- Mn$_2$FeCoAl$_8$ intermetallic (I4/mmm): PBEsol cell parameter a 4.247 Å, lattice parameter c 16.98 Å, crystal density 4.777 g/cm3, average nearest-neighbor distance 2.489 Å
- gallium aluminum nitride (GaAl$_2$N$_3$) (P$\bar{3}$m1), at 4 GPa: r²SCAN cell parameter a 2.884 Å, lattice parameter c 7.073 Å, crystal density 5.400 g/cm3, average nearest-neighbor distance 2.029 Å, shortest N–neighbor distance in the first coordination shell 2.017 Å, longest center-to-vertex distance in the N coordination polyhedron 2.078 Å
- zinc nitride (ZnN$_6$) (C2), -2.4% biaxial strain in the (001) plane: r²SCAN cell parameter a 10.72 Å, unit-cell parameter b 5.495 Å, crystal density 2.599 g/cm3, average nearest-neighbor distance 1.277 Å, shortest N–neighbor distance in the first coordination shell 1.134 Å, longest center-to-vertex distance in the N coordination polyhedron 1.218 Å
- δ′-NbN (P63/mmc), at 5 GPa: r²SCAN cell parameter a 2.955 Å, lattice parameter c 5.553 Å, crystal density 8.454 g/cm3, average nearest-neighbor distance 2.200 Å, shortest N–neighbor distance in the first coordination shell 2.200 Å, longest center-to-vertex distance in the N coordination polyhedron 2.200 Å; vs lab value: NbN (hexagonal) at ambient pressure: density 8.4 g/cm³; NbN (δ', hexagonal, P63/mmc) at ambient pressure: a = 2.965, c = 5.535 Å
- ordered Mg$_{0.2}$Zn$_{0.8}$O (I4/mmm): HSE06 cell parameter a 3.014 Å, lattice parameter c 21.30 Å, crystal density 6.279 g/cm3, average nearest-neighbor distance 2.122 Å
- magnesium lead tin telluride (MgPb$_2$SnTe$_4$) (P2/m): r²SCAN cell parameter a 7.758 Å, unit-cell parameter b 4.491 Å, lattice parameter c 7.817 Å, crystal density 6.898 g/cm3, average nearest-neighbor distance 3.115 Å, angle between the a and c axes of the conventional cell 109.3 degrees
- φ-AgIn$_2$ (I4/mcm), at 2 GPa: r²SCAN cell parameter a 6.789 Å, lattice parameter c 5.670 Å, crystal density 8.577 g/cm3, average nearest-neighbor distance 2.901 Å, shortest In–neighbor distance in the first coordination shell 2.934 Å, longest center-to-vertex distance in the In coordination polyhedron 2.973 Å; vs lab value: AgIn2 (I4/mcm) at ambient pressure: a = 6.881, c = 5.62 Å (diffraction)
- GaPSe$_3$Te (P1): PBEsol cell parameter a 5.661 Å, unit-cell parameter b 5.882 Å, lattice parameter c 6.252 Å, crystal density 4.785 g/cm3, average nearest-neighbor distance 2.306 Å, P–neighbour distance averaged over the 4 closest atoms 2.296 Å
- CdMg$_4$S$_4$Se (I$\bar{4}$m2), -3% biaxial strain in the (110) plane: r²SCAN cell parameter a 4.101 Å, lattice parameter c 27.85 Å, crystal density 2.962 g/cm3, average nearest-neighbor distance 2.461 Å, shortest S–neighbor distance in the first coordination shell 2.438 Å, longest center-to-vertex distance in the S coordination polyhedron 2.526 Å
- Ca$_2$Au$_2$AsSb (P3m1): PBEsol cell parameter a 4.519 Å, lattice parameter c 7.719 Å, crystal density 8.158 g/cm3, average nearest-neighbor distance 2.797 Å
- cesium tin gallium fluoride (CsSnGaF$_6$) (P1), -2.4% uniaxial strain along [001]: PBEsol cell parameter a 5.667 Å, unit-cell parameter b 5.721 Å, lattice parameter c 5.672 Å, crystal density 4.450 g/cm3, longest center-to-vertex distance in the F coordination polyhedron 2.209 Å, mean transverse normal strain 0.463 %
- GeSe (I4/m): r2SCAN+rVV10 cell parameter a 11.08 Å, lattice parameter c 3.645 Å, crystal density 4.503 g/cm3, average nearest-neighbor distance 2.521 Å, Ge–neighbour distance averaged over the 3 closest atoms 2.562 Å; vs lab value: GeSe (Pnma): density 5.6 g/cm³
- WMn2Ga (P4/mmm): PBEsol cell parameter a 2.974 Å, lattice parameter c 5.656 Å, crystal density 12.06 g/cm3, average nearest-neighbor distance 2.533 Å, Mn–neighbour distance averaged over the 12 closest atoms 2.657 Å
- magnesium telluride (R$\bar{3}$m), +1% biaxial strain in the (0001) plane: r2SCAN+D3(BJ) cell parameter a 4.664 Å, lattice parameter c 21.20 Å, crystal density 3.789 g/cm3, average nearest-neighbor distance 2.796 Å, shortest Mg–neighbor distance in the first coordination shell 2.796 Å, longest center-to-vertex distance in the Mg coordination polyhedron 2.877 Å; vs lab value: unstrained MgTe (wurtzite, P63mc): density 3.85 g/cm³
- VNbCSn (P$\bar{6}$m2): r²SCAN cell parameter a 3.173 Å, lattice parameter c 13.43 Å, crystal density 7.788 g/cm3, average nearest-neighbor distance 2.310 Å
- ordered Mg$_{0.5}$Zn$_{0.5}$S (I$\bar{4}$2d): r²SCAN cell parameter a 5.538 Å, lattice parameter c 11.01 Å, crystal density 3.026 g/cm3, average nearest-neighbor distance 2.369 Å, Zn–neighbour distance averaged over the 4 closest atoms 2.345 Å